DFT results

With DFT-r2SCAN, we obtain for Fr2WOCl5 (space group I4mm) (at 8 GPa) a min. optical phonon freq. at Γ (imag. as negative) of 51.10 1/cm.
Calculations on Na2AsF5 (space group I4mm) with QSGW yield a calculated direct gap Eg,dir of 10.02 eV.
With DFT-PBEsol, we obtain for V5Sn (space group Cmmm) a cell volume per atom of 14 Å3/atom.
With DFT (LDA), we obtain for tetragonal HfH2 a cell volume per atom of 8 Å3/atom. Experiment gives it a volume of 8.79 Å³/atom (diffraction).